With LDA+SOC, we obtain for MgRuIn (Amm2, No. 38) a DOS within ~0.2 eV of EF of 0.449 states/eV per atom. With DFT-LDA, we obtain for C6H12 (P21/c, No. 14) a theoretical smallest direct gap of 6.424 eV. With DFT (PBEsol), we obtain for Co2NiAgAl4 (Pmm2, No. 25) a bulk modulus B0 of 164 GPa. Calculations on orpiment (As2S3) ([001] axis strained uniaxially by -2.4%) with revM11 yield a theoretical E_gap of 7.7 eV. Measurements on unstrained As2S3 (monoclinic, P21/c) find a band gap of 2.5 eV. Calculations on W5Ta (P4/mmm, No. 123) with SCAN yield a cell volume per atom of 16 Å³/atom. With hybrid DFT (HSE06), we obtain for Cs2SeCl2Br4 (I4/mmm, No. 139) a theoretical E_gap of 2.9 eV. With DFT (r2SCAN), we obtain for HfZn3Ga3 (R-3m, No. 166) (-1.5% equibiaxial strain in (0001)) a DOS within ~0.2 eV of EF of 0.241 states/eV per atom, an energy relative to the unstrained structure of 6.027 meV/atom and an average in-plane normal stress (+ tensile, − compressive) of -3.790 GPa. Calculations on GeAsSe (Pnna) (+3% uniaxial strain along [100]) with r2SCAN+D3(BJ) yield an a-axis lattice constant of 5.235 Å, a cell length b of 10.04 Å, a unit-cell edge length c of 11.76 Å, a volumetric mass density of 4.869 g cm⁻³, a mean nearest-neighbour distance of 2.395 Å and a shortest Se–neighbor distance in the first coordination shell of 2.363 Å. As measured, GeAsSe (Pnna) has a = 5.062, b = 10.117, c = 11.687 Å (diffraction, on the paper's own axes). As measured, unstrained GeAsSe (Pnna) has a density of 5.03 g/cm³ (X-ray density, X-ray diffraction). With DFT (r2SCAN), we obtain for orthorhombic TiNiSi ([100] axis strained uniaxially by +2%) a longest Si bond length in the first coordination shell of 2.631 Å and an average lateral strain of -0.505 %. Calculations on ordered PbMgS0.5Se1.5 (P4mm, No. 99) (+3% equibiaxial strain in (110)) with SG4 yield a cell volume per atom of 25 Å³/atom. Calculations on Ag8Ni (I4/mmm, No. 139) with r2SCAN+rVV10 yield a theoretical E_gap of 0.0 eV. With hybrid DFT (HSE06), we obtain for CdIn2O4 (P-42m, No. 111) a c33 of 91.50 GPa, a c44 of 33.97 GPa and a Poisson's ratio (Voigt–Reuss–Hill average) of 0.361. With r2SCAN+D3(BJ), we obtain for ZrTeFI (P1, No. 1) (remark: doubtful) a mh* (harmonic average over directions) of 0.707 mₑ. Calculations on Gd4Fe3ReSi4 (I-42m, No. 121) with MS1 (remark: doubtful) yield a magnetic moment of 2.4 Bohr magnetons per atom. Calculations on ordered Zr0.5Ti2.5C2 (P3m1, No. 156) with MS-PBEl (remark: doubtful: it includes the strain energy of another functional's geometry) yield a formation energy of -0.7 eV atom⁻¹. With DFT (PBEsol), we obtain for Cr3Au5 (Cmmm, No. 65) (remark: not the ground state) a magnetic moment of 1.5 Bohr magnetons per atom.